Computed values

We ran PET-MAD-S 1.6 (machine-learned potential) on ordered Zr0.5Ti0.5O2 (space group P2/c) and found that its min. optical phonon freq. at Γ (imag. as negative) is 108.2 cm-1.
We ran PBE+D3(BJ) on TiVS4 (space group P-3m1) and found that its net magnetization is 0.10 μB per atom.
We ran PBE on Sr2HfZrO6 (space group P4/mmm) and found that its average volume per atom is 14.3 Å3/atom.
We ran PBE on zinc-blende SiGe (space group F-43m) and found that its crystal density is 3.816 g/cm³, its average nearest-neighbor distance is 2.423 Å, its unit cell dimension a is 5.596 Å and its mean Si-site bond distance (CN = 4) is 2.423 Å.
We ran GFN1-xTB (tight binding) on C3 Ge2 Si4 Sn1 (space group R3m) (at 8 GPa) and found that its average volume per atom is 14.9 Å3/atom.
When Hf3 O8 Sn1 (space group P2/m) (at 3 GPa) is calculated with PBEsol, the calculated energy band gap is 3.02 eV.
When Sc2O3 (Ia-3) is measured, the formation enthalpy is -1909 kJ/mol, or -3.957 eV/atom (cubic). When C-type Sc2O3 is calculated with PBE, the formation energy is -3.55 eV per atom.
We ran PBEsol on Cd1 Pd5 Se1 (space group P4/mmm) and found that its electronic DOS in a window of about ±0.2 eV centered on the Fermi energy is 0.275 states/eV per atom.
When As3 Ga3 In4 Sb4 (space group Cm) (at 1.5 GPa) is calculated with PET-MAD-S 1.6 (machine-learned potential), the average volume per atom is 28.6 Å3/atom.
In the lab, GaSb (F-43m) shows a density of 5.63 g/cm³ (zincblende, 300 K) and a = 6.1 Å (cubic). We ran PBE on zinc-blende GaSb (space group F-43m) and found that its crystal density is 5.299 g/cm³, its average nearest-neighbor distance is 2.691 Å, its unit cell dimension a is 6.214 Å and its mean Ga-site bond distance (CN = 4) is 2.691 Å.
When As4 Ga3 In2 N1 (space group R3m) is calculated with PBEsol, the average volume per atom is 22.2 Å3/atom.
We ran PET-OMat-S (machine-learned potential) on dhcp Al and found that its min. optical phonon freq. at Γ (imag. as negative) is 86.09 cm-1.
When Ru1 Si1 Ta1 (space group Ima2) is calculated with r²SCAN, the average volume per atom is 14.6 Å3/atom.
When O8 Si1 W1 Y2 (space group I-4) is calculated with MACE-MPA-0 (machine-learned potential) (remark: without LO-TO splitting), the highest-frequency Γ mode without LO–TO splitting is 874 cm-1.
We ran rev-vdW-DF2 on Pb4C3Ge (space group Amm2) (-2% biaxial strain in the (010) plane) and found that its electronic DOS in a window of about ±0.2 eV centered on the Fermi energy is 0.193 states/eV per atom, its strain energy is 6.662 meV per atom and its direction-averaged in-plane stress σip (positive for tension) is -2.317 GPa.
In the lab, Si3N4 (P31c) shows an optical gap of 5.6 eV (powder, diffuse reflectance edge). When α-Si3N4 is calculated with LAK, the calculated lowest direct band-gap energy E_dir is 5.769 eV.